Calculated properties

[DFT-r2SCAN] sanbornite (BaSi2O5): electronic dielectric constant = 2.63
[DFT-PBEsol] Be3Al2Si6O18 beryl, at the r2SCAN geometry (remark: on the structure from r²SCAN): electronic dielectric constant = 2.55
[PBE0] phenakite-type Li2MoO4: electronic dielectric constant = 2.66
[r2SCAN0] KTA (KTiO(AsO4)): electronic dielectric constant = 3.10
[r2SCAN with independent particles and r2SCAN's gap] zinc-blende ZnS, at the r2SCAN geometry: electronic dielectric constant = 5.63 [experimental value: electronic permittivity 5 (zincblende)]
[r2SCANh] α-GeSe (space group Pnma): electronic dielectric constant = 10.4
[DFT-HSE06] c-BN, at the r2SCAN geometry (remark: on the structure from r²SCAN): electronic dielectric constant = 4.41 [experimental value: electronic permittivity 4.5]
[B3LYP] thenardite (Na2SO4): electronic dielectric constant = 2.13
[r2SCAN0] tetragonal scheelite BiVO4 (space group I41/a): electronic dielectric constant = 5.62
[DFT-r2SCAN] rhombohedral KIO3 (space group R3m), on the r2SCAN+rVV10 structure: electronic dielectric constant = 3.62
[DFT-HSE06] copper metaborate CuB2O4, r2SCAN-D4 optimized structure (remark: on the structure from r²SCAN+D4): electronic dielectric constant = 3.15
[DFT-HSE06] chalcopyrite AgGaSe2, at the r2SCAN geometry (remark: on the structure from r²SCAN): electronic dielectric constant = 6.94 [experimental value: electronic permittivity 6.8 (298 K)]
[DFT-HSE06] chalcopyrite ZnSiAs2: electronic dielectric constant = 10.3 [experimental value: electronic permittivity 10.308 (in the basal plane)]
[DFT-HSE06] Ba2TiGe2O8 (space group Cmm2): electronic dielectric constant = 3.09
[revPBE+D3] cubic In2O3: electronic dielectric constant = 4.85 [experimental value: electronic permittivity 4.5]
[revPBE] zinc-blende CuCl: electronic dielectric constant = 4.96 [experimental value: electronic permittivity 3.7]
[DFT-PBEsol] hedenbergite (CaFeSi2O6): electronic dielectric constant = 5.02
[BLYP] beta-Bi2Mo2O9: electronic dielectric constant = 4.93
[BLYP] MgO: electronic dielectric constant = 3.14 [experimental value: electronic permittivity 3.01]
[r2SCAN+rVV10 with independent particles and r2SCAN+rVV10's gap] AgI (space group F-43m), on the r2SCAN+rVV10 structure: electronic dielectric constant = 5.06 [experimental value: electronic permittivity 4.72 (zinc blende)]
[revPBE+D3] KI (space group Fm-3m): electronic dielectric constant = 2.84 [experimental value: electronic permittivity 2.7]
[DFT-HSE06] NiWO4 (space group P2/c), structure from r2SCAN with the rVV10 vdW correction (remark: on the structure from r²SCAN+rVV10): electronic dielectric constant = 5.02
[DFT-PBEsol] rock-salt BaO (space group Fm-3m), at the r2SCAN geometry (remark: on the structure from r²SCAN): electronic dielectric constant = 4.26 [experimental value: electronic permittivity 3.83]
[DFT-HSE06] CoGa2O4 (space group Imma), structure relaxed with r2SCAN+D3 (remark: on the structure from r²SCAN+D3): electronic dielectric constant = 3.89